1. BiNi2Y5 (Fmmm), neutral nickel self-interstitial, supercell size: 32 atoms: DFT (PBEsol) N(E) within ~0.4 eV of EF 0.965 states/eV per atom
2. Pb2SeTe (P4/nmm): HSE06 hybrid DFT calculated largest eigenvalue gap in the neighborhood of the Fermi level 0.834 eV, calculated energy separation between the highest filled and lowest empty states 0.834 eV; vs measured: PbSe0.5Te0.5 (alloy, Fm-3m): band gap 0.3 eV (300 K, optical gap)
3. HgCdGeSe4 (I-4): HSE06 hybrid DFT average volume per atom 27.4 Å³ per atom
4. W2SeTe3 (P2/m): r2SCAN+rVV10 average interlayer spacing 7.015 Å
5. AlZn2AgSe4 (I-42m), gallium substituting for aluminum, on 1 of 5 sublattice sites: r2SCAN+rVV10 (remark: doubtful: it includes the strain energy of another functional's geometry) substitution energy E_sub 0.79 eV
6. W2NbTiN4 (Amm2), fluorine substituting for nitrogen (next to 2 Nb, 1 Ti and 3 W), on 1 of 12 sublattice sites: DFT (PBEsol) (remark: doubtful: the cell isn't fully relaxed) substitution energy E_sub 2.29 eV
7. VRb2F2Cl4 (C2/m): r2SCAN meta-GGA cell parameter a 9.108 Å, b-axis length 10.05 Å, unit cell dimension c 6.726 Å
8. Zn8Ta (I4/mmm), (100) facet, 8.2 Å thin film: r2SCAN+SOC N(E) within ~0.2 eV of EF 0.428 states/eV per atom
9. CoRhTa4 (P4/mcc): PET-OMat-S (machine-learned potential) c44 62.58 GPa, VRH Poisson's ratio 0.366, longitudinal sound speed in the polycrystalline material 4.503 km/s, shear sound speed (polycrystalline) 2.072 km/s, elastic-constant Debye temperature TD 273.5 K
10. GaAgAuSc, (110)-oriented slab, approx. thickness 9 Å, Li instead of the outermost Ag: DFT (PBEsol) work function Φ 3.04 eV
11. Hf2S3Se, neutral Se vacancy (site 2 of 2) in a sheet, 36-atom cell: TASK work function Φ 4.41 eV
12. PdMn7N2 (P4/mmm), sulfur substituting for nitrogen, on 1 of 8 sublattice sites: r2SCAN meta-GGA substitution energy E_sub 1.11 eV